Computed values

| crystal | space group | system | measured | theory | remark | result |
|---|---|---|---|---|---|---|
| intermetallic Na3Ag2 | No. 123 | - | - | LDA | - | mean atomic volume 22.2 Å³/atom |
| Sc2AlP3 (scandium aluminum phosphide) | No. 187 | pressure: 10 GPa | - | r2SCAN | - | volume strain εV -8.126 % |
| intermetallic Ti5Nb | No. 25 | (001) biaxial strain, ε = -3% | - | PBE | - | mean atomic volume 16.8 Å³/atom |
| InGaAlN3 (indium gallium aluminum nitride) | No. 44 | (001) biaxial strain, ε = +2.4% | - | PBE | - | orientationally averaged effective hole mass (harmonic average) 0.332 m_e; elastic strain energy 8.959 meV atom⁻¹; average in-plane stress (tensile positive) 4.567 GPa |
| Ag3PS4 | No. 31 | (001) biaxial strain, ε = +3.6% | unstrained Ag3PS4 (Pmn21): volume 21.32 Å³/atom (diffraction) | r2SCAN | - | mean atomic volume 22.0 Å³/atom |
| intermetallic Fe2Pt3Ni3 | No. 99 | (001) biaxial strain, ε = +1% | - | PBE | - | net magnetic moment μ 1.16 μB per atom |
| MgCdSTe | No. 160 | (10-10) plane strained biaxially by +3%, remaining dimensions unchanged | - | HSE06@PBE | - | theoretical VBM–CBM gap 1.21 eV |
| ZrTa4C5 (zirconium tantalum carbide) | No. 166 | (0001) biaxial strain, ε = -1% | - | SevenNet-l3i5 (machine-learned potential) | - | mean atomic volume 11.5 Å³/atom |
| Cs3TaO8 (cesium tantalum oxide) | No. 121 | - | - | PBEsol | - | lowest ω_opt(Γ) (< 0 if imaginary) 34.06 cm^-1; ε∞ (isotropic average) 2.982; mean long-wavelength refractive index 1.727; optical anisotropy Δn (ne − no) 0.010 |
| Y3ScP4 (yttrium scandium phosphide) | No. 221 | - | - | HSEsol | - | theoretical VBM–CBM gap 0.00 eV |
| AlIn2Ga3N6 (aluminum indium gallium nitride) | No. 8 | +1% uniaxial deformation along [100] | - | HSE06@PBE | - | theoretical VBM–CBM gap 2.02 eV |
| NbCrGe (niobium chromium germanide) | No. 156 | - | - | LDA | - | density of electronic states g(E) within roughly 0.2 eV on either side of the Fermi level 0.724 states/eV per atom; average vF 3.421 10⁵ m/s |
| In2Ga2AlN5 (indium gallium aluminum nitride) | No. 20 | - | - | PET-OMAD-S (machine-learned potential) | - | incompressibility 161 GPa |
| hexagonal NiMg2 | No. 180 | (10-10) biaxial strain, ε = +1.2% | - | LDA | - | density of electronic states g(E) within roughly 0.4 eV on either side of the Fermi level 0.507 states/eV per atom |
| MgZnSc4Se8 (magnesium zinc scandium selenide) | No. 216 | (001) biaxial strain, ε = -1% | - | PBEsol | - | orientationally averaged effective hole mass (harmonic average) 0.334 m_e; elastic strain energy 1.093 meV atom⁻¹; average in-plane stress (tensile positive) -0.698 GPa |
| WSSe | No. 8 | (100) biaxial strain, ε = +1.6% | - | PET-MAD-S 1.6+D3(BJ) (machine-learned potential) | - | elastic strain energy 8.033 meV atom⁻¹; average in-plane stress (tensile positive) 4.154 GPa |
| GeSi3O8 | No. 65 | -2.25% uniaxial deformation along [010], cell otherwise fixed | - | HSE06+D3(BJ) | - | theoretical direct band gap 5.938 eV |
| Ag2S | Cmcm | - | Ag2S (low-temperature monoclinic, P21/c): band gap 1.0 eV (298 K) | PBE+D3 | doubtful: it relaxed to a cell whose proportions differ from the given one's by over 8% | theoretical VBM–CBM gap 0.61 eV |
| La3AlB (lanthanum aluminum boride) | No. 221 | - | - | SCAN | - | density of electronic states g(E) within roughly 0.2 eV on either side of the Fermi level 0.976 states/eV per atom |
| WMo | Cmmm | +4.5% biaxial strain in the (010) plane | - | LDA | - | lowest ω_opt(Γ) (< 0 if imaginary) 100.2 cm^-1 |
| SrBaNI | No. 160 | - | - | PBEsol | without LO-TO splitting | top zone-centre optical mode 345 cm^-1 |
| WMoTe4 | - | sheet | - | PBE | - | lowest ω_opt(Γ) (< 0 if imaginary) 70.06 cm^-1 |
| intermetallic Ag2NiSn | No. 6 | - | - | MACE-MPA-0 (machine-learned potential) | - | Voigt–Reuss–Hill shear modulus 15.22 GPa; Young's modulus E in the Hill approximation 42.49 GPa; Poisson's ratio (Voigt–Reuss–Hill average) 0.396; aggregate compressional wave velocity VP 3.073 km/s; polycrystalline shear wave velocity 1.276 km/s; Debye temperature (elastic) 165.7 K |
| KTaO3 (potassium tantalum oxide) | No. 221 | - | - | r2SCAN | doubtful | orientationally averaged effective hole mass (harmonic average) 1.479 m_e |
| Sr2MgReS6 | I4/m | - | - | r2SCAN | - | theoretical VBM–CBM gap 0.00 eV |
| Ni3CoN | R3m | - | - | PBE | - | mean atomic volume 10.7 Å³/atom |
| Ga2In2P3As | No. 160 | (0001) plane strained biaxially by +3%, remaining dimensions unchanged | - | PET-OMat-S+D3(BJ) (machine-learned potential) | - | elastic strain energy 19.24 meV atom⁻¹; average in-plane stress (tensile positive) 4.122 GPa |
| intermetallic CaTi2Pb2 | No. 129 | - | - | revPBE | - | density of electronic states g(E) within roughly 0.2 eV on either side of the Fermi level 1.628 states/eV per atom |
| WReSe4 (tungsten rhenium selenide) | No. 11 | - | - | rev-vdW-DF2 | - | formation energy from the elements -0.36 eV/atom |
| Al4InAs4Sb | No. 44 | -1.2% uniaxial deformation along [100] | - | MACE-MPA-0 (machine-learned potential) | - | mean atomic volume 25.6 Å³/atom |
| intermetallic Y2Al5In | No. 139 | - | - | PBE | - | C33 146.2 GPa; C44 54.29 GPa; Poisson's ratio (Voigt–Reuss–Hill average) 0.188; aggregate compressional wave velocity VP 5.758 km/s; polycrystalline shear wave velocity 3.569 km/s; Debye temperature (elastic) 429.6 K |
| Mg2GaAl3O8 (magnesium gallium aluminum oxide) | No. 12 | - | - | PBE | doubtful | orientationally averaged effective hole mass (harmonic average) 1.099 m_e |